## monoclinic PtNi3Ge2Si2 (space group Pm), (100) biaxial strain, ε = +2.4%
DFT-PBEsol results
mean atomic volume: 14 Å3/atom

## monoclinic Ga3SeS2 (space group C2/m), (010) biaxial strain, ε = -0.8%
DFT (LDA) results
me*: 0.14 m₀

## MnBi2Te4, freestanding sheet, +1.6% equibiaxial in-plane strain
DFT-r2SCAN results
ionization potential (IP): 5.1 eV

## Sn (space group Cmcm)
DFT-PBEsol results
remark: without LO-TO splitting
maximum zone-center phonon frequency (no LO-TO splitting): 201 cm-1
experiment: Sn (β-Sn, I41/amd): highest zone-centre phonon 132.5 cm⁻¹ (Γ5 mode, neutron scattering)

## cubic RuSi2 (space group Fm-3m)
DFT-PBE results
density of states within about 0.2 eV of the Fermi energy: 0.759 states/eV per atom
mean Fermi speed: 5.616 10⁵ m/s

## TaNbO5 (space group Pm), +3% biaxial strain in the (001) plane, other dimensions held
DFT-PBEsol results
computed Eg^dir: 1.979 eV

## CoCl2, freestanding sheet, uniaxial ε = +0.75% along the shortest lattice translation
DFT-PBEsol results
remark: without LO-TO splitting
maximum zone-center phonon frequency (no LO-TO splitting): 267 cm-1

## orthorhombic AlBN2 (space group Imm2), ε_[010] = +1.6%, uniaxial
r2SCAN+D3(BJ) results
longest N–neighbour distance in the first coordination sphere: 1.852 Å

## Au2VCS (space group P-6m2)
DFT (LDA) results
heat of formation: 0.7 eV per atom

## trigonal BiScO3 (space group P3m1)
PBE0 results
computed energy gap: 2.9 eV

## cubic LuFe2 (space group Fd-3m)
DFT-PBEsol results
density of states within about 0.2 eV of the Fermi energy: 0.871 states/eV per atom
spin polarization near EF: 19.29 %
largest local magnetic moment (spin contribution): 1.611 Bohr magnetons
experiment: ordered moment 1.69 μB (polycrystal, for Fe, 4.2 K, 57Fe spin-echo NMR)

## orthorhombic Zr3SnS8 (space group Imm2), in the unit cell of Mo3SnS8
r2SCAN+D3(BJ)-ATM results
density of states within about 0.4 eV of the Fermi energy: 0.166 states/eV per atom

## cubic HfSiO4 (space group F-43m)
GW (G₀W₀@PBE) results
computed energy gap: 7.0 eV
experiment: HfSiO4 (amorphous): band gap 6.0 eV

## orthorhombic Ga3Al3Sb4As2 (space group Pmm2)
DFT (LDA) results
heat of formation: -0.2 eV per atom

## rhombohedral Cd3In (space group R-3m)
DFT-PBE results
calculated density: 7.880 g/cm^3

## trigonal In2Ga4P3As3 (space group P3m1)
PET-OMat-S (machine-learned potential) results
heat of formation: -0.3 eV per atom

## rhombohedral CaSnNCl (space group R3m)
PET-MAD-S 1.6 (machine-learned potential) results
heat of formation: -1.2 eV per atom

## cubic Ag3Zn (space group Pm-3m)
AM05 results
mean atomic volume: 16 Å3/atom

## monoclinic SiGe (space group Cm)
PET-OMAD-S (machine-learned potential) results
mean atomic volume: 21 Å3/atom

## AgAu3O2 (space group R-3m)
DFT-PBEsol results
computed Eg^dir: 1.081 eV

## tetragonal Hf4AlGa (space group P4/nbm)
PET-MAD-S 1.6 (machine-learned potential) results
heat of formation: -0.4 eV per atom

## rhombohedral Zr3TiZn8 (space group R3m), ε_[0001] = +0.75%, uniaxial
DFT-PBEsol results
density of states within about 0.4 eV of the Fermi energy: 0.994 states/eV per atom
strain-induced change in total energy: 0.264 meV atom⁻¹
applied uniaxial stress (σ > 0 for tension): 1.097 GPa

## tetragonal Na4MgAu (space group I422), (110) biaxial strain, ε = -1.5%
DFT-PBEsol results
lattice constant a: 7.809 Å
unit cell dimension c: 5.315 Å
calculated density: 3.211 g/cm^3
average distance from each atom to its closest neighbor: 3.030 Å
shortest center-to-vertex distance in the Mg coordination polyhedron: 2.657 Å
longest Mg–neighbour distance in the first coordination sphere: 2.657 Å

## MnCoB4 (space group Pmm2), +1.2% biaxial strain in the (001) plane
DFT-PBEsol results
mean atomic volume: 8 Å3/atom

## trigonal ScB2N3 (space group P3m1)
DFT-PBE results
mean atomic volume: 8 Å3/atom

## orthorhombic SiO2 (space group C2221), (100) biaxial strain, ε = -3%
DFT-r2SCAN results
lattice constant a: 4.882 Å
b lattice parameter: 8.579 Å
unit cell dimension c: 7.958 Å
calculated density: 2.395 g/cm^3
average distance from each atom to its closest neighbor: 1.604 Å
shortest center-to-vertex distance in the Si coordination polyhedron: 1.596 Å
experiment: SiO2 (C2221): a = 5.034, b = 8.755, c = 8.212 Å (diffraction, on the paper's own axes); unstrained SiO2 (α-tridymite, C2221): density 2.26 g/cm³ (natural mineral)

## monoclinic SnGe2Si2 (space group Cm), (001) biaxial strain, ε = +1.5%
DFT-r2SCAN results
lattice constant a: 13.65 Å
b lattice parameter: 4.125 Å
unit cell dimension c: 9.966 Å
calculated density: 4.380 g/cm^3
average distance from each atom to its closest neighbor: 2.445 Å
shortest center-to-vertex distance in the Ge coordination polyhedron: 2.400 Å

## orthorhombic Cu2Te (space group Imm2)
DFT (LDA) results
mean atomic volume: 20 Å3/atom

## monoclinic AuAgSn3 (space group C2), ε_[100] = +1.5%, uniaxial
DFT-PBE results
computed energy gap: 0.0 eV

## monoclinic NiP2 (space group C2/c)
DFT-r2SCAN results
remark: doubtful
harmonic mean of the directional hole effective masses: 0.263 m₀

## tetragonal Hf3TiO8 (space group I-42m), ε_[110] = +2.4%, uniaxial
GLLB-SC results
harmonic mean of the directional hole effective masses: 1.969 m₀

## BaFe2P2I2 (space group Immm), spins alternating (100) planes
DFT-PBEsol results
calculated density: 4.914 g/cm^3
average distance from each atom to its closest neighbor: 2.391 Å